Calculated properties

* Br2LaS2Sb in P21/c: rev-vdW-DF2 theoretical band gap 2.03 eV
* rock-salt potassium bromide in Fm-3m: vdW-DF-cx longitudinal speed of sound 3.03 km/s, transverse speed of sound 1.71 km/s, Debye temperature 164 K [observed: longitudinal speed of sound = 3.075 km/s (isotropic speed), transverse speed of sound = 1.7 km/s (at 298 K), Debye temperature = 177 K (rock salt)]